DFT (r2SCAN) run on orthorhombic Ge3 Mn2 Pt1 Sc3 (Amm2), spins ferromagnetic finished: atomic volume = 17.3 Å3/atom
DFT-PBEsol run on trigonal Co3 Fe2 Pt1 (P3̄m1), -2.4% uniaxial strain along [0001] finished: atomic volume = 11.4 Å3/atom
DFT (r2SCAN) run on tetragonal Co1 Nb1 Ru3 Ti3 (P4mm) finished: atomic volume = 14.5 Å3/atom
MACE-MPA-0 (machine-learned potential) run on orthorhombic Ag1 Au3 Cr2 Ni2 (Fmmm) finished: atomic volume = 15.5 Å3/atom
DFT-PBEsol run on trigonal O1 Ti6 (P3̄1c), +1.2% biaxial strain in the (10-10) plane finished: atomic volume = 14.9 Å3/atom; vs measured: unstrained O1 Ti6 (P-31c): volume = 15.49 Å³/atom (diffraction)
rVV10 run on B2 CoFe finished: atomic volume = 11.6 Å3/atom; vs measured: volume = 11.66 Å³/atom (diffraction)
DFT (r2SCAN) run on cubic Co1 Nb1 O6 Pb2 (Fm3̄m) (remark: doubtful: the cells may be in different spin or electronic states, so their differences needn't come from the stated change) finished: atomic volume = 12.0 Å3/atom
hybrid DFT (HSE06) run on rhombohedral O1 Sc2 Zn1 (R3̄m) finished: atomic volume = 15.4 Å3/atom